Computed values

crystal & symmetry & system & experimental value & method & V/N [Å³/atom] \\
\hline
defect chalcopyrite CdGa$_2$Se$_4$ & - & - & volume = 25.28 Å³/atom (diffraction) & DFT (PBE) & 27.0 \\
Cs$_2$ZnSeSO$_6$ & R-3m & under biaxial strain of +1% in the (0001) plane & - & DFT-LDA & 15.9 \\